First-principles data

Within rev-vdW-DF2, PtAg<sub>2</sub>Sn<sub>4</sub> (C2/m, monoclinic) is found to have a theoretical band gap of 0.00 eV.
ordered In<sub>4</sub>BiAs<sub>0.5</sub>P<sub>1.5</sub> (Pm, monoclinic) was studied in vdW-DF2, where its theoretical band gap equals 0.00 eV.
ZrScB4 (P6/mmm) was studied in DFT (LDA), where its theoretical band gap equals 0.00 eV.
open-framework silicon (Si24) (uniaxial strain ∥ [001]: +0.8%) was studied in DFT-PBEsol, where its theoretical band gap equals 0.40 eV. When unstrained Si (Cmcm) is measured, the band gap is 1.29 eV (powder, optical absorption edge).
Within hybrid DFT (HSE06), ordered LiTa<sub>0.5</sub>Nb<sub>0.5</sub>O<sub>3</sub> (Imm2, orthorhombic) is found to have a theoretical band gap of 4.13 eV.
C4H5N3O5 (P-1) was studied in DFT (LDA), where its theoretical band gap equals 2.59 eV.
NbPt5Zn2 (I4/mmm) (-3% biaxial strain in the (001) plane, other dimensions held) was studied in MS-PBEl, where its theoretical band gap equals 0.00 eV.
Within hybrid DFT (HSE06), NbTa<sub>5</sub>Mo<sub>6</sub> (Immm, orthorhombic) (at the lattice parameters of NbW<sub>5</sub>Mo<sub>6</sub>) is found to have a theoretical band gap of 0.00 eV.
Within GW (G₀W₀@HSE06), NaScS<sub>2</sub> (R-3m, rhombohedral) is found to have a theoretical band gap of 3.62 eV.
orthorhombic inverse perovskite Sr<sub>3</sub>SiO (+6.75% [010]/[001] shear strain) was studied in DFT (r2SCAN), where its theoretical band gap equals 0.56 eV. Measurements on unstrained Sr3SiO (Pnma) find a band gap of 0.84 eV (powder, diffuse reflectance).
Within DSH, C<sub>8</sub>H<sub>26</sub>Al<sub>2</sub>N<sub>4</sub> (P-1, triclinic) (P = 1.5 GPa) is found to have a theoretical band gap of 6.97 eV.
MgPb<sub>5</sub>Se<sub>6</sub> (R32, rhombohedral) was studied in hybrid DFT (HSE06), where its theoretical band gap equals 1.38 eV.
BaMnAs<sub>2</sub> (I4/mmm, tetragonal) (P = 1.5 GPa) was studied in hybrid DFT (HSE06), where its theoretical band gap equals 0.00 eV.
Na<sub>2</sub>ZnSnCl<sub>6</sub> (R3, rhombohedral) (at the lattice parameters of Na<sub>2</sub>CdSnCl<sub>6</sub>) was studied in WC, where its theoretical band gap equals 2.70 eV.
Within DFT-PBEsol, Cu2ZnSiS4 (Pmn21) is found to have a theoretical band gap of 1.34 eV. Experiment gives it a band gap of 3.04 eV (orthorhombic, wurtzite-derived).
Within HSEsol, ordered SnS<sub>1.2</sub>Te<sub>0.8</sub> (P3m1, trigonal) is found to have a theoretical band gap of 0.00 eV.
MoPtGa (Cmmm, orthorhombic) (at the lattice parameters of MoPtAl) was studied in hybrid DFT (HSE06), where its theoretical band gap equals 0.00 eV.
Within HSE06+D3, C<sub>2</sub>MgN<sub>2</sub>Se<sub>2</sub> (P2<sub>1</sub>/c, monoclinic) is found to have a theoretical band gap of 4.03 eV.
carbon dioxide-III (P = 2 GPa) was studied in HSE06+D3, where its theoretical band gap equals 8.49 eV.
Within LAK, Hf<sub>2</sub>NbSe<sub>3</sub>Te<sub>3</sub> (P3m1, trigonal) ((0001) plane strained biaxially by +2%) is found to have a theoretical band gap of 0.00 eV.
Within TM, silicon monosulfide (SiS) (Cmc2<sub>1</sub>, orthorhombic) (uniaxial strain ∥ [100]: +0.75%) (remark: doubtful: the gap is so narrow that the bands may be crossed or inverted) is found to have a theoretical band gap of 0.09 eV.
Within HISS, hexagonal graphite (carbon) ([1-100] axis strained by +1.5%, remaining dimensions unchanged) is found to have a theoretical band gap of 0.00 eV. When unstrained C (graphite, P63/mmc) is measured, the band gap is 0.0 eV (0 K).
Within DFT-PBEsol, Sn<sub>3</sub>Ge<sub>2</sub>Si (P3m1, trigonal) ((0001) plane strained biaxially by +1.5%) is found to have a theoretical band gap of 0.00 eV.
Within N12-SX, B2 CoGa (Pm-3m) is found to have a theoretical band gap of 0.00 eV.
Within hybrid DFT (HSE06), Co<sub>2</sub>Ru<sub>4</sub>Ni<sub>6</sub>Cu<sub>3</sub> (C2/m, monoclinic) (uniaxial strain ∥ [010]: -1.5%) is found to have a theoretical band gap of 0.00 eV.
Mo<sub>5</sub>Ag<sub>3</sub> (Cmm2, orthorhombic) was studied in hybrid DFT (HSE06), where its theoretical band gap equals 0.00 eV.
S3SeVW (P3m1) (at 8 GPa) was studied in HISS, where its theoretical band gap equals 0.00 eV.
L12 VPd<sub>3</sub> (uniaxial strain ∥ [001]: +3%) was studied in DFT (LDA), where its theoretical band gap equals 0.00 eV.
rhombohedral BiFeO3 (R3c) (+3.6% shear strain between [0001] and [11-20]) was studied in LC-ωPBE, where its theoretical band gap equals 8.57 eV.
ordered Ga<sub>0.8</sub>Al<sub>0.2</sub>P (I-4m2, tetragonal) was studied in optB88-vdW, where its theoretical band gap equals 1.59 eV.
Within MS-PBEl, ordered Cu<sub>2</sub>Si<sub>0.5</sub>Ge<sub>0.5</sub>Te<sub>3</sub> (Cm, monoclinic) is found to have a theoretical band gap of 0.00 eV.
Co<sub>2</sub>PtNi (Pmma, orthorhombic) (P = 8 GPa) was studied in vdW-DF, where its theoretical band gap equals 0.00 eV.